ordered Mg0.5Zn0.5O (11-20) surface (R-3m), 7.5 Å thick film | HSE06@PBE | calculated smallest direct gap: 2.623 eV [expt.: Mg0.5Zn0.5O (alloy, P63mc): band gap = 4.5 eV (film)]
barium zirconium oxide (BaZrO3) (I4/mcm), La dopant on a Zr site (La_Zr), 1 out of 6 | r2SCAN | net spin moment of the cell: 1 μB | largest spin moment on one atom: 0.219 μB
PdPtTe4O10 (P-1), free-standing 2D crystal, number of layers: 2 | rVV10 | electron effective mass: 1.01 m_e
Se (Pm-3m) | LAK | calculated band gap: 0.00 eV [expt.: Se (hexagonal, P3121): band gap = 1.74 eV (300 K, direct)]
PbSnTe2 (110) surface (P4/mmm), 6.4 Å thick film | LDA | electron affinity: 3.71 eV
orthorhombic zinc silicon nitride (100) surface (Pna2_1), 7.9 Å thick film | PBE | mean distance to the nearest neighbour: 1.757 Å | distance between the film's outermost nuclei: 6.420 Å | shortest distance between two atoms: 1.651 Å
Ag2Nb4O11 (R3c), Cl substituting for O (site 5 of 5), 1 in 22 | r2SCAN | substitution energy: 4.40 eV
In5GaTe2Se4 (Cm) | HSE06@PBE | calculated band gap: 0.55 eV
Ni3Al2Sb2 (Cm) | PBE | lowest optical phonon at the zone centre (negative if imaginary): 106.8 cm⁻¹
TiNbCo4 (F-43m), Sn dopant on a Nb site (Sn_Nb), 1 out of 4 | PBEsol (remark: doubtful) | net spin moment of the cell: 4.777 μB
Al6C3SeS2 (P31m), (10-10) surface, 15.5 Å film | SevenNet-l3i5 (machine-learned potential) | surface energy: 0.87 J/m2
Al3NPAs (Imm2) | MACE-MPA-0 (machine-learned potential) (remark: doubtful: it relaxed to a cell whose proportions differ from the given one's by over 8%) | volume: 17.3 Å³/atom